First-principles data

According to PBE+D3(BJ), a two-dimensional crystal of AgI-IV (2L) has a computed energy gap of 1.64 eV. Experiment gives bulk AgI (phase not stated) a band gap of 2.8 eV (direct). According to DFT (PBE), the Fe$_{2}$Co(110) surface in Cmme (5.8 Å thick layer) has a DOS near E$_{F}$ (about ±0.2 eV) of 1.001 states/eV per atom, a spin polarisation near the Fermi level of -62.43 % and a largest on-site spin moment of 2.825 μ_B. At the PBE+D3(BJ) level, a two-dimensional crystal of Ga$_{3}$Te$_{2}$Se in C2/m (1 ML) shows a computed energy gap of 1.46 eV. In the lab, Ga3Te2Se (alloy, C2/m) shows a band gap of 1.78 eV (nanostructure, room-temperature photoluminescence). At the PBE+D3(BJ) level, a two-dimensional crystal of WMoSe$_{4}$ in Pmma (1 ML) shows a cleavage energy of 0.57 J m⁻². According to DFT (PBEsol), the CdZnSe$_{2}$(11$\bar{2}$0) surface in R3m (8.3 Å thick layer) has a computed energy gap of 1.57 eV. When bulk CdZnSe2 (alloy, F-43m) is measured, the band gap is 2.1 eV (experimental value quoted from Adachi's 2009 compilation). According to PBE+D3, SnSiO$_{4}$ in C222$_{1}$ has a reciprocal of the direction-averaged inverse hole effective mass of 3.349 m_e. At the PET-OMAD-S (machine-learned potential) level, the In$_{2}$AlP$_{3}$(010) surface in Cc (10.5 Å thick layer) shows a surface energy σ of 0.71 J m⁻². According to DFT (PBEsol), an Ag-on-Cu substitution (site 1 of 3) in AuCuSn$_{2}$ in P312 (11.1% Ag doping) has a DOS near E$_{F}$ (about ±0.4 eV) of 0.356 states/eV per atom. According to DFT (PBEsol), the MgIn$_{2}$HfO$_{6}$(11$\bar{2}$0) surface in P$\bar{3}$m1 (3.5 Å thick layer) has an ionization potential (IP) of 6.23 eV. According to MACE-MPA-0 (machine-learned potential), CdZnSSe in R3m has a volume per atom of 24.8 A^3/atom. According to PET-MAD-S 1.6 (machine-learned potential), NbVN$_{2}$ in P3m1 has a volume per atom of 11.8 A^3/atom. According to DFT (PBE), a Bi-on-Si substitution (site 1 of 3) in SnGe$_{2}$Si$_{3}$N$_{8}$ in Pm (1-in-6 replacement) (remark: doubtful) has a total spin moment m$_{s}$ of the cell of 0.500 μ_B and a largest on-site spin moment of 0.083 μ_B. According to WC, CdCrSe$_{2}$ in R3m has a DOS near E$_{F}$ (about ±0.2 eV) of 0.507 states/eV per atom, an average electron speed at the Fermi level of 3.091 10⁵ m/s, a spin polarisation near the Fermi level of 100 % and a largest on-site spin moment of 3.973 μ_B. At the DFT (PBE) level, Ti$_{2}$TaAl$_{5}$ in P4/mmm shows a DOS near E$_{F}$ (about ±0.4 eV) of 0.505 states/eV per atom. At the DFT (PBEsol) level, TaNb$_{2}$Cr$_{3}$N$_{6}$ in P31m shows a volume per atom of 11.4 A^3/atom. According to MACE-MPA-0 (machine-learned potential), α-cristobalite SiO$_{2}$ in P4$_{1}$2$_{1}$2 has a volume per atom of 15.5 A^3/atom. As measured, SiO2 (P41212) has a volume of 14.40 Å³/atom (338 K, diffraction). At the MACE-MPA-0 (machine-learned potential) level, a neutral Se monovacancy (site 1 of 3) in Cd$_{4}$Se$_{3}$Te in P3m1 (32-atom supercell, referenced to the pure elements) shows a formation energy E$_{f}$ of 2.76 eV. At the r2SCAN meta-GGA level, an O-on-C substitution in WC in Immm (biaxial ε$_{∥}$ = -1.5% on (110), doping level 1/16) shows a ΔE$_{sub}$ of -2.52 eV. At the optB88-vdW level, a neutral Se monovacancy (site 3 of 3) in Sn$_{2}$SSe$_{3}$ in P$\bar{1}$ (24 atoms per supercell) shows a computed gap between the highest occupied and lowest unoccupied levels of 0.167 eV. According to DFT (PBEsol), the (110) surface of Heusler MnNi2Ge in Fm-3m (4.0 Å film) has a DOS near E$_{F}$ (about ±0.2 eV) of 0.680 states/eV per atom, a spin polarisation near the Fermi level of -8.00 % and a largest on-site spin moment of 3.704 μ_B. At the BLYP level, the alpha-ZrSi(001) surface (10.6 Å thick layer) shows a DOS near E$_{F}$ (about ±0.2 eV) of 0.684 states/eV per atom. According to DFT (PBE), a N-on-O substitution (next to 2 Hf) in GeHf$_{2}$O$_{6}$ in C222 (16.7% N doping) has a total spin moment m$_{s}$ of the cell of 1 μ_B and a largest on-site spin moment of 0.530 μ_B. At the DFT (PBEsol) level, Ag$_{2}$Cu$_{3}$NiSn$_{2}$ in Amm2 shows a heat of formation of 0.01 eV/atom. At the GLLB-SC level, a two-dimensional crystal of r-BN (4L) shows a computed smallest valence-to-conduction band gap at the same k-point of 7.396 eV. When BN (hexagonal (layered), P63/mmc) is measured, the smallest direct gap is 6.42 eV (film, 300 K, photocurrent excitation spectroscopy).